Calculated properties

MnFe2Co (P-6m2) | MEAM (force field) | bulk elastic modulus 178 GPa
trigonal Y₂MnNiO₆ (#164), superlattice with a 2 + 2 repeat | PET-OMat-S (machine-learned potential) | volume per atom 12.7 Å^3/atom
trigonal Zn₄TeSSe₂ (#156), superlattice with a 1 + 1 repeat | PBE+D3 | E_form -0.67 eV atom⁻¹
trigonal H₂CaCdO₂Cl₂ (#156), superlattice with a 3 + 3 repeat | DFT (r2SCAN) | volume per atom 15.5 Å^3/atom
orthorhombic CsAuTe (#51) | hybrid DFT (HSE06) | calculated band gap 1.81 eV
PdRuNi2Ge2Si2 (Pm), 2 + 2 superlattice | r2SCAN+rVV10 | E_form -0.43 eV atom⁻¹
MgI₂, 2D sheet, parallel-stacked bilayer with I directly above non-interfacial I | PBE+D3(BJ) | a-axis length 4.124 Å | mean NN distance 2.913 Å | thickness between the outermost atoms 10.21 Å | centre-to-centre interlayer spacing 6.849 Å
AlInB2Sb4 (P-4m2), 1 + 1 superlattice | DFT (r2SCAN) | density of states within about 0.4 eV of the Fermi energy 0.082 states/eV per atom
monoclinic PtPdTe₂SeS (#6), superlattice with a 1 + 1 repeat | DFT (r2SCAN) (remark: doubtful: it includes the strain energy of another functional's geometry) | E_form -0.34 eV atom⁻¹
orthorhombic ZnCdSeTe (#25), superlattice with a 3 + 3 repeat | Stillinger-Weber (force field) | volume per atom 28.0 Å^3/atom
cubic Ta₂WCo (#225) | PET-OMat-S (machine-learned potential) | volume per atom 15.8 Å^3/atom
orthorhombic HfSnGeSiO₈ (#65), superlattice with a 2 + 2 repeat | DFT-PBEsol | E_form -2.40 eV atom⁻¹
monoclinic Ga₂AlBN₂As₂ (#6), superlattice with a 1 + 1 repeat | DFT (r2SCAN) | density of states within about 0.4 eV of the Fermi energy 0.082 states/eV per atom
PdRh (Pmmn), 2 + 2 superlattice | DFT-PBE | density of states within about 0.4 eV of the Fermi energy 1.667 states/eV per atom | isotropically averaged Drude plasma energy 5.540 eV | direction-averaged ρλ 5.618 10⁻¹⁶ Ω m²
cubic SrTiO₃ | DFT-PBEsol | average electron effective mass 0.54 m_e [observed: electron mass 1.5 mₑ (a cyclotron mass, at a low temperature, by quantum oscillations, on electron-doped single crystals)]
tetragonal MgZnO₂ (#115) | DFT-PBEsol | volume per atom 11.8 Å^3/atom
orthorhombic PtPdSiGe (#26), superlattice with a 1 + 1 repeat | DFT-PBE | density of states within about 0.4 eV of the Fermi energy 0.274 states/eV per atom
trigonal Hf₂SSeTe₂ (#156) | PBE+D3(BJ) | volume per atom 25.8 Å^3/atom
rhombohedral Li₂NbBiO₆ (#155), superlattice with a 2 + 2 repeat | DFT-PBE | volume per atom 11.6 Å^3/atom
InSe, 2D sheet, 2L, θ = 180°, Se atop In | PBE+D3(BJ) | ionization energy 5.66 eV
SnSiCS, 2D sheet, bilayer, parallel stacking, Sn over Sn | LAK (remark: doubtful) | electron affinity χ 3.30 eV
trigonal SrZn₂N₂ (#164) | DFT-PBE | volume per atom 13.8 Å^3/atom
Ga2SbAs (Pmn21), 2 + 2 superlattice | DFT-PBE | density 5.191 g/cc | mean NN distance 2.542 Å | a-axis length 4.241 Å | cell length b 8.498 Å | c lattice constant 5.966 Å | average distance d_avg from Sb to the 4 nearest atoms 2.668 Å
trigonal TiReS₂Se₂ (#156) | rev-vdW-DF2 | E_form -0.73 eV atom⁻¹
hcp Ir (#194) | DFT-PBEsol (remark: doubtful) | density of states within about 0.4 eV of the Fermi energy 1.187 states/eV per atom
epsilon-Ti₂N (#136) | DFT-PBE | a-axis length 4.954 Å | c lattice constant 3.034 Å | density 4.895 g/cc | mean NN distance 2.080 Å | average distance d_avg from Ti to the 3 nearest atoms 2.080 Å [observed: a = 4.945, c = 3.034 Å (rutile), density 4.913 g/cm³ (X-ray density)]
orthorhombic ZrSnHf₂O₈ (#65), superlattice with a 2 + 2 repeat | DFT-PBE | average electron effective mass 0.60 m_e
orthorhombic PbSnSTe (#25) | MACE-MPA-0 (machine-learned potential) | volume per atom 31.8 Å^3/atom
trigonal HfTiCN (#156), superlattice with a 3 + 3 repeat | RPBE | density of states within about 0.4 eV of the Fermi energy 0.284 states/eV per atom
GaSe, 2D sheet, 2L, θ = 180°, Se-over-hollow registry | PBE+D3(BJ) | a-axis length 3.773 Å | mean NN distance 2.462 Å | thickness between the outermost atoms 12.72 Å | centre-to-centre interlayer spacing 7.909 Å
tetragonal MnFeNi₂ (#139) | DFT-PBEsol | density of states within about 0.4 eV of the Fermi energy 1.086 states/eV per atom | spin polarisation near the Fermi level -30.04 % | maximum local spin moment 3.224 μ_B
ZrSSe, 2D sheet, parallel bilayer, S-on-Se stacking | PBE+D3(BJ) | a-axis length 3.697 Å | mean NN distance 2.601 Å | thickness between the outermost atoms 9.526 Å | centre-to-centre interlayer spacing 6.474 Å